GaCoFe$_2$ in F$\bar{4}$3m
functional: DFT (r2SCAN)
V/N: 11.7 Å³ per atom
lab value: GaCoFe2 (Fm-3m): volume 11.99 Å³/atom (diffraction)

CuLiSiS$_3$ in P1, 1/1 SL
functional: hybrid DFT (HSE06)
calculated bandgap: 2.99 eV

SnNi$_2$Te$_2$, ultrathin sheet
functional: r2SCAN+rVV10
WF: 5.14 eV

ZnCdAs4 in F222, 1 + 1 superlattice
functional: DFT-PBEsol
mean bond length at the Zn site for 4-fold coordination: 2.515 Å

perovskite-type rubidium niobate in Amm2
functional: DFT (r2SCAN)
enthalpy of formation: -2.75 eV per atom

MgCdCo2Ni2In2 in P-4m2, 1 + 1 superlattice
functional: hybrid DFT (HSE06)
DOS within ~0.4 eV of E$_F$: 0.299 states/eV per atom
spin polarisation in the vicinity of the Fermi level: -9.89 %
largest on-site spin moment: 1.826 μ_B

NbAl in I41/amd
functional: DFT-PBEsol
V/N: 16.7 Å³ per atom

Pb$_3$Sn$_3$Se$_2$Te$_4$ in Pm
functional: BEEF-vdW
enthalpy of formation: -0.41 eV per atom

Sr4RhAu in Pmmn, 2 + 2 superlattice
functional: PET-OMat-S (machine-learned potential)
V/N: 35.4 Å³ per atom

GeSb$_2$Se$_4$, ultrathin sheet
functional: r2SCAN+rVV10
enthalpy of formation: -0.19 eV per atom

Sn$_4$Au$_4$LaSr in P4mm, 1/1 SL
functional: vdW-DF2
DOS within ~0.4 eV of E$_F$: 0.410 states/eV per atom

AlPt$_2$Ca$_2$ in Immm
functional: DFT (r2SCAN)
enthalpy of formation: -1.07 eV per atom

InNiCoMg in F$\bar{4}$3m
functional: DFT-PBEsol
enthalpy of formation: -0.07 eV per atom

CoNbTa in P4/nbm, 2/2 SL
functional: DFT (r2SCAN)
DOS within ~0.4 eV of E$_F$: 0.899 states/eV per atom

ScCsTe$_2$ in R$\bar{3}$m
functional: PET-OMat-S+D3(BJ) (machine-learned potential)
bulk modulus B$_0$: 32 GPa

CoPtNiSi₃ (cobalt platinum nickel silicide) in R3m
functional: v2-sregTM
DOS within ~0.4 eV of E$_F$: 0.480 states/eV per atom

CsCN in R3m
functional: mTASK
onset of the high-absorption region (α ≥ 10/μm): 8.091 eV
optical reflectance for 589 nm light: 3.925 %
n at 589 nm: 1.494
extinction coefficient at 589 nm: 0.000
n at 193 nm: 1.631
extinction coefficient at 193 nm: 0.000

CoRu$_2$MgC in P4/mmm
functional: PBEsol+DMFT
long-time d-shell moment in the paramagnet (maximum over sites): 0.472 μ_B
largest instantaneous d-shell magnetic moment: 1.500 μ_B
effective mass enhancement: 1.513

Al$_3$FeLa in Pm$\bar{3}$m
functional: DFT (r2SCAN)
V/N: 19.0 Å³ per atom

Sc$_4$BC in P$\bar{4}$m2, 2/2 SL
functional: PET-MAD-S 1.6 (machine-learned potential)
enthalpy of formation: -0.36 eV per atom

Bi₄TeSeS in R-3m, No. 166, (2+2) SL
functional: r2SCAN+D3(BJ)
density: 8.159 g/cm^3
average nearest-neighbor distance ⟨d$_{NN}$⟩: 2.975 Å
lattice constant a: 4.288 Å
cell parameter along the c axis: 82.38 Å
mean bond length at the Te site for 3-fold coordination: 3.039 Å
mean bond length at the Se site for 3-fold coordination: 2.886 Å

LaAg2AlIn in I4mm, 1 + 1 superlattice
functional: hybrid DFT (HSE06)
DOS within ~0.4 eV of E$_F$: 0.483 states/eV per atom

GaCr$_4$ in I4/m
functional: r2SCAN+rVV10
optical reflectance for 589 nm light: 61.72 %
n at 589 nm: 4.641
extinction coefficient at 589 nm: 4.083
n at 193 nm: 1.452
extinction coefficient at 193 nm: 2.017

ordered Cs$_{0.75}$Rb$_{0.25}$SnSb in Cm
functional: DFT-PBEsol
hole effective mass (harmonic mean over directions): 0.206 m_e

NiCuRh$_4$W$_2$ in P4/nmm, 2/2 SL
functional: DFT-PBEsol
DOS within ~0.4 eV of E$_F$: 0.717 states/eV per atom

ordered Hf$_{0.5}$Zr$_{0.5}$TiGe in P2$_1$/m, 2/2 SL
functional: DFT-PBEsol
enthalpy of formation: -0.78 eV per atom

ordered Sr$_{1.5}$Ca$_{1.5}$Zn in Pmma, 2/2 SL
functional: SevenNet-l3i5 (machine-learned potential)
V/N: 38.8 Å³ per atom

InCo$_2$Cr Heusler alloy
functional: BEEF-vdW
V/N: 13.5 Å³ per atom

MnWTa$_2$ in P4/mmm
functional: SevenNet-0 (machine-learned potential)
isotropic shear modulus μ (Hill approximation): 35.06 GPa
isotropic Young's modulus in the Voigt–Reuss–Hill (VRH) scheme: 100.2 GPa
c$_{11}$: 318.2 GPa
c$_{12}$: 199.8 GPa
c$_{13}$: 201.6 GPa
c$_{33}$: 269.1 GPa

Hf3Zr3GeBi2 in P-6, 1 + 1 superlattice
functional: GAM
remark: doubtful: it relaxed to a cell whose proportions differ from the given one's by over 8%
enthalpy of formation: -0.18 eV per atom

VMn$_2$Si in F$\bar{4}$3m
functional: DFT (LDA)
magnetic moment: 0.25 Bohr magnetons per atom

IrBaS$_2$ in Cmcm
functional: DFT-PBEsol
V/N: 23.8 Å³ per atom